First-principles data

compound	space group	case	theory	remark	result	experiment
MgTaN₂	P6₃/mmc	-	r2SCAN, for the best-conducting or the mean polarisation	-	first plasmon energy Ep (best-conducting or mean polarisation) 1.01 eV	-
CaZr₂N₃	P3̄m1	wavelength: 633, thickness: 10	PBEsol, from the optical spectrum	-	ħω_p (Drude) 4.36 eV	-
SmBiV₂W₂O₁₂	P2₁	-	r2SCAN+U	-	incompressibility 144 GPa	-
Mo₂AlGe₃	P4mm	-	r2SCAN, with independent particles	-	extinction coefficient k of the film at 365 nm 3.32; optical constant n of the film at a wavelength of 365 nm 4.18	-
InSbTe	Pnma	temperature: 600, bands: hse06, carriers: electrons, doping: 19	AMSET without the carriers' screening of phonons (r2SCAN's bands fitted to HSE06's, with spin-orbit coupling)	-	ratio of POP to total scattering rate for electrons in the pristine crystal at T = 600 K 71 %; electron POP scattering rate at 600 K (undoped crystal) 48.7 per ps; electrical conductivity at an electron concentration of 10¹⁹ cm⁻³ and 600 K (AMSET) 130 S/cm; S (AMSET, ne = 10¹⁹ cm⁻³, T = 600 K) -284 μV K⁻¹	-
Cs₄LiSn₈TeI₂Cl₁₇	P1	-	HSEsol	-	magnetization M 0.0 μ_B/atom	-
Ti₄Sn₅O₁₈ (112̄1)	P321	-	DFT-r2SCAN	-	surface energy γ 1.2 J/m2	-
ScAl₅N₅	P3m1	-	DFT-r2SCAN	-	formation energy per atom -1.5 eV/atom	-
ZnAl3	Pm-3m	(111) surface	DFT-r2SCAN	-	surface energy γ 0.8 J/m2	-
Ca2OBr2	P21/m	(101) surface	DFT-r2SCAN	-	surface energy γ 0.2 J/m2	-
TiWO5	P4/nmm	-	DFT-HSE06	-	theoretical bandgap energy 3.3 eV	-
Cd₂Te₃I₂Br₂	P2₁/m	-	r2SCAN+D4	-	modulus of rigidity (G) 9 GPa; modulus of elasticity 23 GPa	-
Au₂SnGe	Pmmn	spin-orbit: if heavy	Eliashberg theory (on r2SCAN's linear response, with PBEsol's spin-orbit correction)	-	r2SCAN superconducting coherence length in the clean limit, including any spin-orbit correction 351 nm; r2SCAN Fermi-surface spread of the superconducting gap Δk, including any spin-orbit correction 52 %; λ × mean-squared phonon energy from r2SCAN (SOC correction included, if any) 58 meV²	-
MgGaON	Pca2₁	-	DFT-HSE06	-	mean atomic volume 12 Å³/atom	-
Al3SbTe3	Pmm2	(120) surface	r2SCAN+rVV10	-	surface energy γ 0.5 J/m2	-
smirnite (Bi₂O₂(TeO₃))	-	-	DFT-r2SCAN	-	clamped-ion dielectric permittivity ε(∞) 5.15	-
Bi₄As₄O₁₁S	Pc	start: r²SCAN	GW (G0W0@r2SCAN)	-	theoretical bandgap energy 3.7 eV	-
Ba₄SrCo₂N₄	P2₁/c	-	DFT-r2SCAN	-	mass density 5.12 g/cm³; ΔE vs. competing phases 14 meV per atom; atomisation energy per atom 4.10 eV/atom	-
Ti₂TaO₃	P6̄	-	DFT-r2SCAN	-	incompressibility 238 GPa	-
HfTa2C3	Immm	-	DFT-r2SCAN	-	incompressibility 309 GPa	-
NaYZn₂Te₄	P3̄m1	-	DFT-HSE06	-	HSE06 Fermi surface complexity factor for electrons 3.9; HSE06 conduction-band effective mass in the light-mass direction 0.35 m_0; maximum eigenvalue of the electron effective mass tensor at the HSE06 level 0.82 m_0; smallest HSE06-calculated vertical energy difference between the electron band and the next band near the CB edge 0.85 eV; assured Fermi surface complexity factor for electrons from HSE06 3.9; assured electron density-of-states effective mass (HSE06) 1.08 m_0	-
BiCu₇O₁₂	Im3̄	-	r2SCAN+U	-	mass density 7.27 g/cm³; ΔE vs. competing phases 115 meV per atom	-
Ti₆In₂N	I4/mmm	-	DFT-r2SCAN	the magnetic order is undecided	magnetization M 0.3 μ_B/atom	-
GeO₂	P3̄1m	-	DFT-HSE06	-	theoretical bandgap energy 3.2 eV	GeO2 (rutile, P42/mnm): band gap = 4.68 eV (10 K, optical absorption)